Calculated properties

rhombohedral lanthanum orthoferrite by DFT (r2SCAN) → electronic density of states near the Fermi level (within about 0.4 eV) 0.177 states/eV per atom, spin polarization near the Fermi level -14.48 %, highest spin magnetic moment among all atomic sites 3.906 μB; vs measured: LaFeO3 (Pnma): ordered moment = 4 μB (for Fe, 290 K, neutron powder diffraction)